DFT results

1. orthorhombic Hg4SSe2Te (Pmm2, No. 25): Stillinger-Weber (force field) (remark: without LO-TO splitting) highest-frequency Γ mode without LO–TO splitting 333 1/cm
2. fluorite TiO2 (Fm-3m): PET-OMat-S (machine-learned potential) (remark: without LO-TO splitting) highest-frequency Γ mode without LO–TO splitting 549 1/cm [observed: TiO2 (P42/mnm): highest zone-centre phonon = 828 cm⁻¹ (300 K, polarised Raman)]